Simulation summary

formula & symmetry & system & functional & volume per atom [Å3/atom] & experiment \\
\hline
Hg3ZnSe4 & I-42m & - & DFT-LDA & 26 & - \\
PbAgBi & P63mc & - & r2SCAN meta-GGA & 28 & - \\
MgAl2O4 & Cmcm & +2.25% uniaxial strain along [100] & PET-OMAD-S (machine-learned potential) & 9 & unstrained MgAl2O4 (Fd-3m): volume = 9.42 Å³/atom (diffraction) \\
CsS & Immm & - & DFT (PBEsol) & 41 & volume = 43.97 Å³/atom (diffraction) \\
ScSeF & P4/nmm & - & r2SCAN meta-GGA & 15 & - \\
MoRhTa6 & Cmmm & - & DFT (PBEsol) & 17 & - \\
NiSiTa & F-43m & at 20 GPa & AM05 & 14 & - \\
N9Sb & R-3 & - & r²SCAN+D3(BJ) & 14 & - \\
CuInSb & P3m1 & - & SevenNet-l3i5 (machine-learned potential) & 24 & - \\
Ge2Si4TaTi2 & C222 & - & r2SCAN meta-GGA & 15 & - \\
BaGe3Mg4 & P4/mmm & - & vdW-DF-C09 & 23 & - \\
Sn2SeS & Pm & - & DFT-LDA & 24 & - \\